Within GGA-PBEsol, an orthorhombic PbCd4Te5(100) slab (Imm2, no. 44) (t_film = 6.9 Å) is found to have a specific surface energy of 0.24 J m⁻².
A Ta_V center (site 2 of 4) in trigonal Nb3V8Al (P3m1, no. 156) (on 1 of 24 sublattice sites) was studied in r2SCAN+SOC (remark: doubtful: it includes the strain energy of another functional's geometry), where its substitutional energy equals 0.36 eV.
Within r2SCAN+D3(BJ), a neutral Va_S center (site 2 of 4) in monoclinic Hf3VS8 (P2/m, no. 10) (24-atom host supercell) (remark: doubtful) is found to have a total magnetic moment per cell of 1.425 μ_B.
a trigonal TiVN(11-20) slab (P3m1, no. 156) (t_film = 7.2 Å) was studied in r²SCAN, where its density of electronic states g(E) within roughly 0.2 eV on either side of the Fermi level equals 0.597 states/eV per atom, its spin polarisation near the Fermi level equals -3.94 % and its largest local spin magnetic moment μ_spin equals 1.139 μ_B.
Within r²SCAN, a tetragonal Fe2CoNi4(110) slab (I4/mmm, no. 139) (t_film = 7.0 Å) is found to have an average nearest-neighbour interatomic distance of 2.420 angstrom, a geometric slab thickness excluding atomic radii of 5.394 angstrom and a shortest interatomic distance of 2.403 angstrom.
zircon-type LuVO4 was studied in PBE0, where its calculated largest energy gap near the Fermi level equals 5.244 eV and its calculated E_LUMO − E_HOMO equals 5.244 eV. Experimentally, LuVO4 (I41/amd) has a band gap of 3.79 eV (normal-incidence reflectance maximum).
Within vdW-DF3-opt2, the (110) surface of Ir2O2F3 (C2/c) (8.7 Å film) is found to have a work function of 5.87 eV.
Within r²SCAN, a monoclinic ordered Mg0.5Cd0.5Te(010) slab (C2/m, no. 12) (t_film = 6.3 Å) (remark: doubtful) is found to have a density of electronic states g(E) within roughly 0.2 eV on either side of the Fermi level of 0.216 states/eV per atom.
A neutral Zr_Ti center in tetragonal ZrTiGe2Te2 (P4mm, no. 99) (24-atom supercell, referenced to the pure elements) was studied in SevenNet-0+D3(BJ) (machine-learned potential), where its formation enthalpy equals -0.43 eV.
Within SCAN+rVV10, a neutral Vac_Ti center (site 3 of 6) in monoclinic Ti6PtNiSi8 (Pm, no. 6) (32-atom supercell, referenced to the pure elements) (remark: doubtful: it includes the strain energy of another functional's geometry) is found to have a formation enthalpy of 2.31 eV.
Within HSE, a S_C center in monoclinic Zr2C (C2/m, no. 12) (on 1 of 12 sublattice sites) (remark: doubtful: it includes the strain energy of another functional's geometry) is found to have a substitutional energy of -0.75 eV.
A neutral Vac_Te center (site 3 of 4) in rhombohedral Cd3Zn2SeTe4 (R3m, no. 160) (40-atom supercell, referenced to the pure elements) was studied in DFT-LDA (remark: doubtful: it includes the strain energy of another functional's geometry), where its formation enthalpy equals 3.69 eV.
tetragonal Sc3Co2Ga (P4/mmm, no. 123) was studied in GGA-PBEsol, where its lattice parameter along the a axis equals 3.134 angstrom and its c lattice constant equals 9.647 angstrom.
Within DFT-LDA, an orthorhombic HfGe(110) slab (Cmcm, no. 63) (t_film = 10.4 Å) is found to have a work function of 3.59 eV.
a tetragonal CaTaGe(101) slab (P4/nmm, no. 129) (t_film = 3.6 Å) was studied in AM05, where its calculated energy gap equals 0.00 eV.
a rhombohedral CdZn2S3(11-20) slab (R3m, no. 160) (t_film = 7.8 Å) was studied in HISS, where its IP equals 7.16 eV.
Within PBEsol+DMFT, a Sn_Al center (10-fold site) in monoclinic Fe3Al4 (C2/m, no. 12) (8.33% Sn-doped) is found to have a largest long-lived d-shell local moment in the paramagnetic state of 1.506 μ_B and a largest unscreened (instantaneous) d-shell local moment of 2.120 μ_B.
Within SevenNet-l3i5 (machine-learned potential), V8Ir (I4/mmm) is found to have a C44 of 64.20 GPa, a ν (Hill average) of 0.381, a longitudinal wave velocity of the polycrystalline aggregate of 5.599 km s⁻¹, a polycrystalline shear wave velocity of 2.453 km s⁻¹ and a Debye temperature from elastic constants of 343.4 K.
Within HSE, a neutral Vac_O center (site 1 of 6) in monoclinic CdZn2O3 (Pm, no. 6) (24-atom host supercell) is found to have a calculated largest energy gap near the Fermi level of 1.929 eV and a calculated E_LUMO − E_HOMO of 1.929 eV.
Within GAM, the (100) surface of NiAg2Zn5 (I4/mmm) (4.0 Å film) is found to have a density of electronic states g(E) within roughly 0.2 eV on either side of the Fermi level of 0.442 states/eV per atom.
Within GGA-PBEsol, an orthorhombic CaMgGe(100) slab (Pnma, no. 62) (t_film = 18.5 Å) (remark: doubtful) is found to have a work function of 2.17 eV.
monoclinic Lu2Ge2O7 (C2/m, no. 12) was studied in r²SCAN, where its incompressibility equals 137 GPa.
A Br_S center in tetragonal Cs2TaSI5 (I4mm, no. 107) (on 1 of 4 sublattice sites) was studied in r²SCAN, where its total magnetic moment per cell equals 1 μ_B and its largest local spin magnetic moment μ_spin equals 0.708 μ_B.
Within rVV10, an orthorhombic Sc2CuSe(110) slab (Cmcm, no. 63) (t_film = 10.8 Å) is found to have a work function of 3.37 eV.
monoclinic Cs2KCr3Te6 (C2/m, no. 12) was studied in rMS-RPBEl, where its hole eff. mass (directional harmonic avg.) equals 0.402 m0, its largest local spin magnetic moment μ_spin equals 3.312 μ_B and its formation energy referenced to the R-3m phases of CsCrTe2 and KCrTe2 equals 6.778 meV/atom.
The (100) surface of Cu2GeSeTe2 (Imm2) (8.5 Å film) was studied in GGA-PBEsol, where its specific surface energy equals 0.41 J m⁻².
An O_F center in trigonal Na2SnF6 (P-31m, no. 162) (on 1 of 36 sublattice sites) was studied in GGA-PBEsol (remark: doubtful), where its calculated largest energy gap near the Fermi level equals 2.988 eV.
Within optB88-vdW, a Ba_Hf center in zircon-type HfSiO4 (on 1 of 8 sublattice sites) is found to have a total magnetic moment per cell of 2 μ_B and a largest local spin magnetic moment μ_spin of 0.185 μ_B.
orthorhombic FeCoSi (Pnma, no. 62) was studied in optB86b-vdW (remark: doubtful: it includes the strain energy of another functional's geometry), where its enthalpy of formation equals -0.37 eV atom⁻¹.
A neutral Vac_N center (site 2 of 5) in trigonal In6N5As (P3m1, no. 156) (36-atom supercell, referenced to the pure elements) was studied in GGA-PBEsol, where its formation enthalpy equals 1.75 eV.
Within r²SCAN, the (110) surface of Zr3AuC (Cmcm) (12.9 Å film) is found to have an average nearest-neighbour interatomic distance of 2.365 angstrom, a geometric slab thickness excluding atomic radii of 11.88 angstrom and a shortest interatomic distance of 2.083 angstrom.
Within GGA-PBEsol, a tetragonal Li3UO4(100) slab (I4/mmm, no. 139) (t_film = 8.9 Å) (remark: doubtful) is found to have a work function of 2.08 eV.